Calculated properties

CdBaPF (P4/nmm) / r2SCAN meta-GGA / average volume per atom 22.5 Å³ per atom
TiSiO4 (C2), +1.5% biaxial strain in the (001) plane / rigid-ion Morse (force field) / average volume per atom 20.4 Å³ per atom
Pd7Li (Fm-3m) / PET-OMAD-S (machine-learned potential) / average volume per atom 14.2 Å³ per atom
ordered Mg0.5Zn0.5O (P3m1), under biaxial strain of -4.5% in the (0001) plane / rigid-ion Morse (force field) / average volume per atom 11.4 Å³ per atom
CrMoN2 (Pnnm) / GGA-PBE (remark: doubtful: the cells may differ in a second way, such as a distortion that only some of them made, so their differences needn't come from the stated change) / average volume per atom 9.2 Å³ per atom
ordered InP0.75As0.25 (Cm) / GGA-PBE / average volume per atom 27.2 Å³ per atom
Al3GaIn2N6 (Cm), under biaxial strain of -0.75% in the (001) plane / PET-OMat-S (machine-learned potential) / average volume per atom 12.3 Å³ per atom
HfZrTi2Ge4Si4 (C2), +2.4% uniaxial strain along [100] / GGA-PBEsol / average volume per atom 16.0 Å³ per atom
AlInPSb (Pmm2) / PET-OMat-S (machine-learned potential) / average volume per atom 22.4 Å³ per atom
MoSnSe4 (P-6m2) / optB88-vdW / average volume per atom 24.2 Å³ per atom
Ag2Na3F5 (Immm) / PET-MAD-S 1.6 (machine-learned potential) / average volume per atom 13.5 Å³ per atom
Re2O4Cl5 (P1) / rev-vdW-DF2 / average volume per atom 21.8 Å³ per atom [experiment: volume = 22.82 Å³/atom (diffraction)]
Ag5Cl3I2 (Immm), +3% biaxial strain in the (001) plane / GFN1-xTB (tight binding) / average volume per atom 25.0 Å³ per atom
SnHfLaNaO6 (I-4), uniaxial strain ε = +0.8% along [110] / r2SCAN meta-GGA / average volume per atom 13.1 Å³ per atom
AlB3N4 (P-43m) / GGA-PBEsol / average volume per atom 7.0 Å³ per atom
Sn4Ge3Si5 (Cm) / DFT-LDA / average volume per atom 26.6 Å³ per atom